DFT results

We ran PET-OMat-S+D3(BJ) (machine-learned potential) on Ga5Al3TeSe7 in P3m1 and found that its shear modulus (Hill average) is 16.25 GPa, its Young's modulus (Hill average) is 41.18 GPa, its elastic constant C11 is 86.69 GPa, its elastic constant C12 is 24.94 GPa, its elastic constant C13 is 10.93 GPa and its elastic constant C33 is 32.97 GPa. We ran PET-OMAD-S+D3(BJ) (machine-learned potential) on Al2InGa2As5 in Cm (+2.4% biaxial strain in the (010) plane) and found that its lowest optical phonon at the zone centre (negative if imaginary) is 48.28 cm⁻¹. We ran MACE-MPA-0 (machine-learned potential) on orthorhombic molybdenum monoboride (-0.8% biaxial strain in the (001) plane) and found that its volume is 10.3 Å³/atom. In the lab, unstrained MoB (I41/amd) shows a volume of 10.23 Å³/atom (diffraction). We ran MACE-MPA-0+D3(BJ) (machine-learned potential) on CdI2-type nickel dioxide (+3.6% shear strain between [1-100] and [0001]) (remark: doubtful: it relaxed to a cell whose proportions differ from the given one's by over 8%) and found that its energy relative to the unstrained cell is 2.265 meV/atom and its shear stress is 1.591 GPa. We ran r2SCAN+D3(BJ) on Zr4PdZn in P4/mmm and found that its formation energy is -0.37 eV/atom. When Sc3RuLiAg in I4/mmm is calculated with MS-B86bl, the volume is 19.2 Å³/atom. We ran SevenNet-0 (machine-learned potential) on LaRhSi in P4/nmm (on the lattice of CaRhSi) (remark: without LO-TO splitting) and found that its highest zone-center phonon is 323 cm-1. We ran r2SCAN+rVV10 on Sc3LiAl2 in P4/mmm and found that its volume is 19.8 Å³/atom. When TaNb3N4O4 in Cm is calculated with MACE-MPA-0 (machine-learned potential), the volume is 14.1 Å³/atom. When silver(III) oxide (Ag2O3) in Fdd2 (-2% biaxial strain in the (100) plane) is calculated with HSE06, the longest distance from Ag to its first shell of neighbours is 2.040 Å and the strain normal to the (100) plane is 1.266 %. We ran optB86b-vdW on LaAg2Au2 in Immm and found that its formation energy is -0.43 eV/atom. We ran PBEsol on CaLuGaSi in Amm2 (remark: without LO-TO splitting) and found that its highest zone-center phonon is 294 cm-1. When wurtzite cadmium oxide (+2% uniaxial strain along [1-100]) is calculated with r2SCAN, the calculated smallest direct gap is 0.152 eV. Experiment gives unstrained CdO (rock salt, Fm-3m) a smallest direct gap of 2.3 eV. We ran r2SCAN on CdMg4S4Se in I-4m2 and found that its lowest optical phonon at the zone centre (negative if imaginary) is 53.49 cm⁻¹, its mean electronic relative permittivity is 4.154, its long-wavelength refractive index (mean over directions) is 2.038 and its birefringence (extraordinary less ordinary index) is -0.006. We ran r2SCAN on ScZrW4 in F-43m (-0.75% biaxial strain in the (111) plane) and found that its volume is 18.2 Å³/atom. When V4GaSnC2 in P-6m2 is calculated with HSE06, the volume is 12.3 Å³/atom.